{"compound": "O'3-NaNiO2", "space_group": "C2/m", "system": "(100) surface, 7.5 Å film", "method": "optB88-vdW", "remark": "doubtful: it includes the strain energy of another functional's geometry", "surface energy γ [J/m2]": 1.21}
{"compound": "Zn3SeTe2 (11-20) surface", "space_group": "P3m1", "system": "slab thickness = 4.3 Å", "method": "r2SCAN meta-GGA", "EA [eV]": 2.87}
{"compound": "FeMnCl4", "space_group": "C2/m", "system": "free-standing 2D crystal, 1L", "method": "rVV10", "density of states at the Fermi energy [states/eV per atom]": 0.815, "spin polarization around the Fermi energy [%]": -100, "max. atomic spin moment ms [Bohr magnetons]": 4.346}
{"compound": "WSSe", "space_group": "P-3m1", "system": "sheet, 3 layers", "method": "PBE+D3(BJ)", "direction-averaged hole mass mh (harmonic mean) [m₀]": 0.681}
{"compound": "ZrHf2S2Se4", "space_group": "Cm", "system": "free-standing 2D crystal, 1L", "method": "PBE+D3(BJ)", "EA [eV]": 5.10}
{"compound": "MoP", "system": "(10-10)-cut slab, around 8 angstroms thick, outermost phosphorus swapped out for arsenic", "method": "DFT-LDA", "density of states N(E) averaged over approximately EF ± 0.2 eV [states/eV per atom]": 0.606}
{"compound": "AlCu3", "space_group": "P21/m", "method": "GGA-PBEsol", "lattice parameter a [Å]": 4.254, "b-axis length [Å]": 2.728, "cell parameter along the c axis [Å]": 8.622, "ρ [g/cm^3]": 7.437, "⟨dNN⟩ [Å]": 2.499, "β angle of the conventional unit cell [degrees]": 103.8}
{"compound": "GaAlAg2Te4", "space_group": "I-4", "system": "neutral aluminum interstitial, 32-atom supercell, referenced to the pure elements", "method": "WC", "remark": "doubtful: it includes the strain energy of another functional's geometry", "energy of formation [eV]": 0.75}
{"compound": "TiHf3N2 (0 1 0) surface", "space_group": "Amm2", "system": "slab thickness = 3.7 Å", "method": "revPBE", "E_vac − EF [eV]": 3.18}
{"compound": "wurtzite ZnS", "space_group": "P63mc", "system": "N substituting for S, 1 in 18", "method": "PBEsol+D3(BJ)", "remark": "doubtful", "total spin moment per cell [Bohr magnetons]": 0.000, "max. atomic spin moment ms [Bohr magnetons]": 0.000}
{"compound": "Bi5SbTe9", "space_group": "Cm", "system": "sheet, 1 layer", "method": "HSE06@PBE", "calculated E_gap [eV]": 1.42}
{"compound": "CuPt-ordered AlInP2 (11-20) surface", "space_group": "R3m", "system": "slab thickness = 4.0 Å", "method": "DFT-LDA", "EA [eV]": 3.99}
{"compound": "stage-1 LiC6 (10-10) surface", "system": "slab thickness = 14.9 Å", "method": "GGA-PBE", "density of states N(E) averaged over approximately EF ± 0.2 eV [states/eV per atom]": 0.255}
{"compound": "Mg2GeSiN4", "space_group": "Pc", "system": "sulfur atom occupying a nitrogen lattice site (site 1 of 4), 6.25% S substitution", "method": "GGA-PBEsol", "calculated maximum gap around the Fermi energy [eV]": 3.035, "calculated E_LUMO − E_HOMO [eV]": 0.000}
{"compound": "fcc Li", "method": "GGA-PBE", "incompressibility [GPa]": 14, "experimental value": "Li (Im-3m): bulk modulus 11.1 GPa (293 K)"}
{"compound": "VNb2N3", "space_group": "Pmn21", "system": "neutral niobium monovacancy (site 1 of 2), 24-atom simulation cell", "method": "GGA-PBE", "remark": "doubtful: the moment doesn't fit the electron count, so bands are partly filled on this k-mesh", "total spin moment per cell [Bohr magnetons]": 1.208, "max. atomic spin moment ms [Bohr magnetons]": 0.527}
{"compound": "monoclinic Co3Se4 (0 0 1) surface", "system": "slab thickness = 15.8 Å", "method": "rSCAN", "magnetization M [μB/atom]": 0.34}
{"compound": "β-PbO", "space_group": "Pbcm", "system": "free-standing 2D crystal, 1L", "method": "PBE+D3(BJ)", "EA [eV]": 2.04}
{"compound": "rock-salt PbTe", "space_group": "Fm-3m", "system": "(001) surface, 16.1 Å film", "method": "GGA-PBE", "calculated E_gap [eV]": 0.81, "experimental value": "bulk PbTe (Fm-3m): band gap 0.3 eV (298 K)"}
{"compound": "3R-NiAgO2", "system": "neutral oxygen monovacancy, 28-atom simulation cell", "method": "GGA-PBE", "average outward displacement of the defect's nearest neighbors [Å]": -0.109, "maximum host-atom displacement [Å]": 0.251}
{"compound": "InBNAs (11-20) surface", "space_group": "R3m", "system": "slab thickness = 6.9 Å", "method": "GGA-PBEsol", "surface energy γ [J/m2]": 0.89}
{"compound": "BiSb3Se2Te4", "space_group": "Cm", "system": "neutral antimony monovacancy (site 3 of 3), 30-atom simulation cell", "method": "r²SCANh", "remark": "doubtful: the step to a band edge, which was taken from another method's bands, may not hold here", "calculated maximum gap around the Fermi energy [eV]": 0.328, "calculated E_LUMO − E_HOMO [eV]": 0.000}
{"compound": "Ni7Pd2Fe2Mn", "space_group": "Pm", "method": "DFT-LDA", "density of states N(E) averaged over approximately EF ± 0.4 eV [states/eV per atom]": 0.873, "spin polarization around the Fermi energy [%]": -40.65, "max. atomic spin moment ms [Bohr magnetons]": 3.300}
{"compound": "Ge5STe4 (0 1 0) surface", "space_group": "Cm", "system": "slab thickness = 4.2 Å", "method": "GGA-PBE", "surface energy γ [J/m2]": 0.17}
{"compound": "zinc blende GaP", "space_group": "F-43m", "method": "r2SCAN meta-GGA", "calculated E_gap [eV]": 1.84, "experimental value": "band gap 2.3 eV (zinc-blende, indirect)"}
{"compound": "Sn2S3Se", "space_group": "Ima2", "system": "arsenic atom occupying a selenium lattice site, 1 out of 4", "method": "GGA-PBE", "remark": "doubtful", "total spin moment per cell [Bohr magnetons]": 0.333, "max. atomic spin moment ms [Bohr magnetons]": 0.069}
{"compound": "SnCoNb", "space_group": "I-4m2", "system": "iron atom occupying a cobalt lattice site, -1.5% biaxial strain in the (001) plane, 1/8 doping", "method": "WC", "remark": "doubtful", "calculated maximum gap around the Fermi energy [eV]": 0.726}
{"compound": "In5As3Sb2", "space_group": "R3m", "method": "GGA-PBEsol", "lattice parameter a [Å]": 4.428, "cell parameter along the c axis [Å]": 54.22, "ρ [g/cm^3]": 5.639, "⟨dNN⟩ [Å]": 2.671, "minimum atomic pair distance r_min [Å]": 2.631}
{"compound": "bct In", "method": "PET-OMat-S (machine-learned potential)", "V/N [Å^3/atom]": 27.5, "experimental value": "volume 25.49 Å³/atom (diffraction)"}
{"compound": "VScNO", "space_group": "R3m", "method": "GGA-PBE", "remark": "doubtful", "density of states N(E) averaged over approximately EF ± 0.2 eV [states/eV per atom]": 0.585, "mean Fermi velocity ⟨vF⟩ [10⁵ m/s]": 3.304}
{"compound": "Pt2GeSi (0 1 0) surface", "space_group": "Pmc21", "system": "slab thickness = 6.1 Å", "method": "DFT-LDA", "E_vac − EF [eV]": 4.97}
{"compound": "GeSiO4 (1 1 0) surface", "space_group": "C2221", "system": "slab thickness = 5.1 Å", "method": "GGA-PBE", "ionization potential [eV]": 8.43}